First-principles data

HSE06+D3(BJ) run on BiInS3 (Cm) finished: calculated bandgap energy = 1.68 eV [measured: BiInS3 (Pnma): band gap 1.3 eV (film, 500 nm, optical absorption)]